DFT results

compound, symmetry, case, functional, remark, result, experiment
PbO, Pmn21, -, DFT-r2SCAN, -, theoretical bandgap energy 2.1 eV, "PbO (tetragonal alpha-PbO (litharge), P4/nmm): band gap = 1.8 eV (single crystal, reflectivity)"
rock-salt AgBr, -, at 2 GPa, PBE0, -, theoretical Eg^dir 4.428 eV, "AgBr (phase not stated) at ambient pressure: smallest direct gap = 4.44 eV (4.2 K, exciton peak plus binding energy, optical absorption)"
Zr2Se3S, -, sheet, MS2, -, ionization energy 6.0 eV, -
orthorhombic tridymite (SiO2), C2221, +1% uniaxial strain along [100], DFT-PBE, doubtful, reciprocal of the direction-averaged inverse hole effective mass 2.262 mₑ, -
HfSTe, -, "sheet, +1% biaxial strain in its plane", DFT-PBE, -, conduction band minimum below the vacuum level 4.6 eV, -
ordered Ge0.1875Si0.8125, Cm, "+2% uniaxial strain along [100], other dimensions held", AM05, -, theoretical bandgap energy 0.4 eV, -
δ′-Ti2N, I41/amd, +3% biaxial strain in the (001) plane, DFT-PBE, -, unit-cell parameter a 4.273 angstrom; c 8.707 angstrom; mass density 4.585 g/cc; mean distance to the closest neighbouring atom 2.028 angstrom; shortest N–neighbor distance in the first coordination shell 2.028 angstrom; maximum first-shell bond length around nitrogen 2.142 angstrom, "unstrained Ti2N (P42/mnm): density = 4.913 g/cm³ (X-ray density); unstrained Ti2N (α, tetragonal, I41/amd): a = 4.14, c = 8.805 Å"
BeO, P42/mnm, -, GLLB-SC, -, electron band mass 0.59 mₑ, -
NiCo2Fe2, R3m, -, BLYP, -, density of electronic states g(E) within roughly 0.2 eV on either side of the Fermi level 1.008 states/eV per atom; spin polarisation near the Fermi level -57.15 %; highest spin moment of any atom 2.486 μB, -
Ti3Lu4O12, R-3, -3% biaxial strain in the (0001) plane, DFT-r2SCAN, -, volume 11 Å³ per atom, -
Ni2IrSi6, Immm, on the lattice of CoNi2Si6, DFT-PBEsol, -, density of electronic states g(E) within roughly 0.2 eV on either side of the Fermi level 0.146 states/eV per atom, -
Ga3NSb2, Immm, -, DFT (LDA), doubtful: it includes the strain energy of another functional's geometry, ΔHf 0.0 eV atom⁻¹, -
ordered Sn0.5Si0.25Ge0.25O2, Pmmm, -1% biaxial strain in the (001) plane, rigid-ion Morse (force field), -, volume 10 Å³ per atom, -
InAgNi, P3m1, on the lattice of NiCuIn, revPBE, -, theoretical bandgap energy 0.0 eV, -
YGaSn, P-62m, -, WC, -, density of electronic states g(E) within roughly 0.2 eV on either side of the Fermi level 0.400 states/eV per atom, -
ReMnS4, P-1, -2.25% uniaxial strain along [001], PBE+D3(BJ), -, unit-cell parameter a 6.208 angstrom; b lattice parameter 6.207 angstrom; c 6.190 angstrom; mass density 6.149 g/cc; mean distance to the closest neighbouring atom 2.280 angstrom; shortest S–neighbor distance in the first coordination shell 2.230 angstrom, -
Co3Fe, P4/mmm, -, WC, -, ΔHf 0.0 eV atom⁻¹, -
ordered Cd0.5Mg0.25Zn0.25Te, Aem2, -, DFT-PBEsol, -, electron band mass 0.09 mₑ, -
Ag2Ni3Sn2, Cm, "-4.5% biaxial strain in the (010) plane, other dimensions held", DFT-PBEsol, -, density of electronic states g(E) within roughly 0.2 eV on either side of the Fermi level 0.553 states/eV per atom; E_strain 64.15 meV atom⁻¹; mean in-plane stress σ∥ (positive = tensile) -15.83 GPa, -
Sn3La2Na2O10, I4/mmm, -, r2SCAN+D3(BJ), -, electron band mass 0.32 mₑ, -
TiAlPbLaO6, F-43m, -, SCAN, -, reciprocal of the direction-averaged inverse hole effective mass 0.912 mₑ, -
NbWAl10, P312, -, PET-OMat-S (machine-learned potential), -, ΔHf -0.2 eV atom⁻¹, -
BiP6, C2/m, +1% uniaxial strain along [001], DFT (LDA), -, density of electronic states g(E) within roughly 0.2 eV on either side of the Fermi level 0.406 states/eV per atom, -
Ni5CoFeMn, Pmm2, -, DFT-PBE, -, net magnetization 1.3 Bohr magnetons per atom, -
CsCl-type RuSi, -, -, DFT-PBE, -, compression modulus 254 GPa, -
rock-salt SiC, -, -, SevenNet-l3i5 (machine-learned potential), without LO-TO splitting, highest Γ-point phonon frequency 249 cm⁻¹, "SiC (3-layer polytype, F-43m): highest zone-centre phonon = 795 cm⁻¹ (Raman)"
Zr3Ge3N8, R3, -, BLYP, -, reciprocal of the direction-averaged inverse hole effective mass 1.375 mₑ, -
AlGa2PAs2, Imm2, -0.5% biaxial strain in the (001) plane, HSE06@PBE, -, theoretical Eg^dir 1.864 eV, -
GaIn2AsSb2, Imm2, +0.75% uniaxial strain along [010], DFT-PBE, -, theoretical bandgap energy 0.0 eV, -
Cd2ZnTe3, Cm, Cm order, PBE+D3, -, reciprocal of the direction-averaged inverse hole effective mass 0.177 mₑ, -
ordered Ge0.875Si0.125, Pmm2, -, GFN1-xTB (tight binding), -, softest optical mode frequency at q = 0 (negative if unstable) 60.26 cm⁻¹, -
alpha-Ti, P63/mmc, "-2.4% biaxial strain in the (0001) plane, other dimensions held", EAM (force field), -, E_strain 16.28 meV atom⁻¹; mean in-plane stress σ∥ (positive = tensile) -6.593 GPa, -